Calculated properties

ZrSSe, freestanding sheet | r²SCAN | computed E_g 1.03 eV
MgSiO3 (C2/m) | HSE06@PBE | computed E_g 6.29 eV [observed: MgSiO3 (enstatite, Pbca): band gap = 8.8 eV (300 K, normal-incidence specular reflectance)]
(010)-oriented ordered Zr0.5Ti0.5O2 surface (P21212), 10.3-Å-thick slab | WC | computed E_g 2.92 eV [observed: bulk Zr0.5Ti0.5O2 (alloy, Pbcn): band gap = 3.65 eV (diffuse reflectance at room temperature)]
Bi2SSeTe, freestanding sheet | HSE06 | computed E_g 1.55 eV
Cd5S4Te (I-4m2) | r²SCAN | computed E_g 0.91 eV [observed: CdS0.8Te0.2 (alloy): optical gap = 2.0 eV (film, direct allowed transition, Tauc plot)]
AlB3P4 (C2/m), freestanding sheet, 1L nanosheet | optB88-vdW | computed E_g 0.61 eV
zirconium selenide ZrSe3 (P21/m), freestanding sheet, 1L nanosheet | r²SCAN | computed E_g 0.54 eV [observed: bulk ZrSe3 (ZrSe3 type, P21/m): optical gap = 1.25 eV]
yttrium scandium aluminum nitride YSc4AlN6 (Pm) | mBJ | computed E_g 1.12 eV